Simulation summary

ScTaCl8 (space group P2)
functional: HSE03
theoretical minimum direct band gap: 2.946 eV

GeSiVZr (space group Pmm2, orthorhombic)
functional: PBE
ΔEf: -0.37 eV atom⁻¹

BaMg2P2 (space group P-3m1), +0.75% biaxial strain in the (0001) plane
functional: LDA
harmonic average of the effective mass of holes over crystal directions: 0.329 m_0

Al5Co2 (space group P63/mmc, hexagonal), (0001) plane strained biaxially by +2.4%, remaining dimensions unchanged
functional: MEAM (force field)
elastic strain energy: 10.90 meV atom⁻¹
mean in-plane stress (negative in compression): 4.848 GPa

Na2SiO3 (space group Cmc21), +2% biaxial strain in the (010) plane
functional: r2SCAN+D4
remark: doubtful
harmonic average of the effective mass of holes over crystal directions: 3.323 m_0

BaAl4 (space group I4/mmm)
functional: PBE+D3
cell volume per atom: 23.2 Å^3/atom

Al5Co3Ir2 (space group P-6m2, hexagonal)
functional: PBE
electronic DOS in a window of about ±0.2 eV centered on the Fermi energy: 0.976 states/eV per atom
near-EF spin polarization: -2.16 %
highest spin magnetic moment among all atomic sites: 1.788 Bohr magnetons

Hg6S3Se2Te (space group P3m1, trigonal)
functional: PBE
crystal density: 7.365 g/cm^3
mean distance to the closest neighbouring atom: 2.643 Å
a-axis length: 4.377 Å
unit-cell edge length c: 21.54 Å
average nearest-neighbor distance at the 4-coordinate Hg site: 2.688 Å

WC-type NNb
functional: PET-OMat-S (machine-learned potential)
cell volume per atom: 11.1 Å^3/atom
expt.: volume 10.44 Å³/atom (diffraction)

S3Sb4Te3 (space group C2/m, monoclinic)
functional: PBE+D3(BJ)
cell volume per atom: 27.6 Å^3/atom

Ag3NbS4 (space group P-43m, cubic)
functional: PET-MAD-S 1.6 (machine-learned potential)
G_VRH: 14.48 GPa
Hill Young's modulus EH: 35.55 GPa
elastic stiffness coefficient c11: 52.02 GPa
elastic stiffness coefficient c12: 6.57 GPa
elastic stiffness coefficient c44: 10.62 GPa
Poisson's ratio (Hill): 0.227

HfS4V (space group P21/m, monoclinic)
functional: WC
remark: doubtful: it includes the strain energy of another functional's geometry
ΔEf: -1.25 eV atom⁻¹

CdS2SeZn2 (space group P3m1, trigonal), under biaxial strain of +2.4% in the (0001) plane
functional: PBE+D3(BJ)
electron band mass: 0.13 m_0

benitoite-type BaO9Si3Zr, under biaxial strain of -1.5% in the (0001) plane
functional: PET-MAD-S 1.6+D3(BJ) (machine-learned potential)
cell volume per atom: 14.0 Å^3/atom

wurtzite CSi, uniaxial strain ∥ [0001]: -1.5%
functional: LDA
softest optical mode frequency at q = 0 (negative if unstable): 263.8 cm-1

Fe2O13Rb2Ta4 (space group C2/m, monoclinic)
functional: r²SCAN
highest spin magnetic moment among all atomic sites: 3.640 Bohr magnetons